orthorhombic BaSnZr2O6 (Pmm2, no. 25) by MACE-MPA-0 (machine-learned potential) → volume 15.4 Å³ per atom
monoclinic Sc3In2Al3N8 (C2/m, no. 12) by PET-OMat-S (machine-learned potential) → bulk modulus 192 GPa
trigonal GeSi3O8 (P3, no. 143), under biaxial strain of -1.2% in the (0001) plane by PET-OMAD-S (machine-learned potential) → volume 16.0 Å³ per atom
monoclinic Y4Sc3GaN8 (P2/m, no. 10) by PET-OMat-S (machine-learned potential) (remark: without LO-TO splitting) → highest zone-center phonon 588 cm⁻¹
Sc8Se3Te (P3m1) by DFT (PBE) (remark: doubtful: it includes the strain energy of another functional's geometry) → formation energy -0.89 eV per atom
hexagonal GaN (P63/mmc, no. 194) by DFT (PBE) → volume 10.0 Å³ per atom; vs measured: GaN (P63mc): volume 11.52 Å³/atom (diffraction)
monoclinic Dy4MnS7 (Cm, no. 8) by DFT (PBE) → lattice constant a 12.53 Å, lattice constant b 3.807 Å, lattice constant c 11.46 Å, β of the conventional cell 105.2 °
tetragonal Sr2CuCl4I2 (I4/mmm, no. 139), 1.5 GPa by DFT (r2SCAN) → computed band gap 0.00 eV